Formula  Space group  Case  Method  Result  experimental value
rhombohedral PbBi₂Nb₂S₄  R-3m  -  r2SCAN+rVV10  hyperbolic bandwidth 0.27 eV; C* 4; lightness index L* 75; color coordinate a* -2; yellowness (b*) -3; minimum plasma energy over polarizations 2.36 eV  -
Heusler ScPd₂Al  -  -  GGA-PBEsol  300 K nanowire resistivity for a square cross section 8 nm on a side 27.5 μΩ-cm  -
tetragonal tellurium dioxide (TeO₂)  P-42₁m  -  r²SCAN  computed smallest direct gap 4.28 eV  TeO2 (alpha-TeO2 (paratellurite), P41212): smallest direct gap = 3.79 eV (powder, diffuse reflectance spectroscopy)
monoclinic CsCuH₂  C2/c  temperature: 600, bands: hse06, doping: 21  Boltzmann transport with scattering in proportion to the density of states (r2SCAN's bands fitted to HSE06's, with spin-orbit coupling)  Seebeck coefficient at 600 K and an electron concentration of 10²¹ cm⁻³ with a scattering rate proportional to the density of states 24 μV/K; p-type Seebeck coefficient S (p = 10²¹ cm⁻³, T = 600 K, τ⁻¹ ∝ DOS) 67 μV/K  -
cubic K₂CaOsO₆  Fm-3m  temperature: 300  Boltzmann equation in PET-MAD, on a structure that the potential relaxed and DFT didn't  κC/(κP + κC) at 300 K (phonon BTE, ML potential) 5 %; Γ_4ph/Γ_total of heat-carrying modes (300 K, BTE, ML potential) 31 %; mean free path above which phonons carry half of the heat at 300 K (Boltzmann transport, machine-learned potential) 30.0 nm  -
KZnP3O9  P-6c2  -  r²SCAN  density 3.03 g/cc; decomposition energy (negative if stable) 12 meV atom⁻¹; atomization energy per atom 5.02 eV atom⁻¹  -
monoclinic LiSi₂P₅  P2₁/m  -  r2SCAN+rVV10  density 2.26 g/cc; decomposition energy (negative if stable) 48 meV atom⁻¹; atomization energy per atom 3.88 eV atom⁻¹  -
cubic Pd₆Tl₂B  Fm-3m  -  GGA-PBEsol  density 12.80 g/cc; D(EF) 0.42 per eV per atom  -
monoclinic MnCr₂Se₄  C2/m  -  r²SCAN  ΔEf -0.86 eV atom⁻¹  -
Ra2ZrSe4  I4/mmm  -  r²SCAN  density 6.19 g/cc; decomposition energy (negative if stable) -10 meV atom⁻¹; atomization energy per atom 4.69 eV atom⁻¹  -
BaSrZnN2  P4/mmm  carriers: both  HSE06 with spin-orbit coupling where it matters  electron effective mass m* 0.67 m_e  -
tetragonal K₂AgTaO₄  P4/mmm  -  r²SCAN  computed band gap Eg 2.55 eV  -
orthorhombic thallium perrhenate (TlReO₄)  Pnma  -  HSE  computed smallest direct gap 4.59 eV  -
monoclinic Rb₄O(CN₂)  C2/m  -  r2SCAN+rVV10  computed band gap Eg 1.89 eV  -
Nb2B3  Cmcm  -  r2SCAN, from the optical spectrum  free-carrier plasma energy 5.66 eV  -
monoclinic Th₅SiSb₃  C2/m  -  r2SCAN+rVV10  mean atomic volume 29.3 Å³/atom  -